Ba2TiSnS6 (Fm-3m); r²SCAN; calculated density 4.402 g/cc; average nearest-neighbor distance 2.638 Å; lattice parameter a 9.851 Å; average of the 2 shortest interatomic distances from the S site 2.463 Å
NaTbO₂ (I4₁/amd, no. 141), +0.5% biaxial strain in the (001) plane; HISS; magnetic moment per atom 1.5 μ_B/atom
TiNbAl (P63/mmc); SCAN; mean atomic volume 17 Å³/atom
Ta6C5 (C2/m), -2% biaxial strain in the (001) plane; BEEF-vdW; near-Fermi-level density of states (DOS, window half-width ≈ 0.4 eV) 0.324 states/eV per atom; strain energy per atom 15.96 meV atom⁻¹; ⟨σ_∥⟩ (tension positive) -10.80 GPa
Ba4Si2SeS7 (P1); rev-vdW-DF2 (remark: doubtful: it includes the strain energy of another functional's geometry); mixing energy relative to Ba₂SiSe₄ and Ba₂SiS₄ in the P21/m structure 7.321 meV atom⁻¹
SnSi₂ (I4₁/amd, no. 141); GGA-PBEsol (remark: without LO-TO splitting); maximum zone-center phonon frequency (no LO-TO splitting) 433 cm-1
CdAc2O4 (I4/mmm); r²SCAN; hole conductivity effective mass (directional harmonic mean) 0.592 m₀
Zr₃CuAu₅Al₃ (Imm2, no. 44); GGA-PBEsol; theoretical VBM–CBM gap 0.0 eV
MgZn₂S₃ (Cmc2₁, no. 36); HSE06+BSE; refractive index at 589 nm including excitonic effects 2.419
Nb₈Ta₃W (C2/m, no. 12); r²SCAN; theoretical VBM–CBM gap 0.0 eV
cotunnite-type PbBr₂ (Pnma, no. 62), at 2 GPa; GGA-PBEsol (remark: without LO-TO splitting); maximum zone-center phonon frequency (no LO-TO splitting) 150 cm-1
LaYInZn (F4̄3m, no. 216); rev-vdW-DF2; formation energy from the elements -0.4 eV per atom
χ-WCo₃, +1.5% biaxial strain in the (10-10) plane; optB88-vdW; magnetic moment per atom 0.2 μ_B/atom
alpha-ZnP₂, -1.5% uniaxial strain along [001]; r²SCAN; lattice parameter a 5.080 Å; lattice parameter c 18.16 Å; calculated density 3.610 g/cc; average nearest-neighbor distance 2.225 Å; minimum first-shell coordination distance d_min of Zn 2.335 Å; distance from Zn to its farthest first-shell neighbor 2.391 Å; vs measured: unstrained ZnP2 (tetragonal, P41212): a = 5.07, c = 18.65 Å, density 3.51 g/cm³
Ti₄Mo₃Rh (Pmmm, no. 47); GGA-PBEsol; Θ_D (elastic) 330.8 K
BaTiNb2O8 (P-3m1); DD-r2SCANH; theoretical E_g (direct) 5.691 eV
CrCo2In (Fm-3m); r²SCAN (remark: without LO-TO splitting); maximum zone-center phonon frequency (no LO-TO splitting) 245 cm-1
Li₂TlAsO₄ (I4̄2m, no. 121); DFT-LDA (remark: doubtful: it includes the strain energy of another functional's geometry); formation energy from the elements -1.8 eV per atom
CdSiF₆ (R3̄, no. 148); HSE; theoretical E_g (direct) 7.587 eV; hole conductivity effective mass (directional harmonic mean) 3.102 m₀
Co3ZnC (Pm-3m); GGA-PBEsol; mean atomic volume 10 Å³/atom
TiPH (F4̄3m, no. 216); r²SCAN; mean atomic volume 14 Å³/atom
Ga₄SnBi₂Se (I4̄2m, no. 121); r²SCAN; mean atomic volume 29 Å³/atom
VZn₃ (Pm3̄m, no. 221); DFT-LDA; mean atomic volume 13 Å³/atom; vs measured: volume 14.24 Å³/atom (diffraction)
Y4SbP2Se (P2/m); GGA-PBEsol; K_0 83 GPa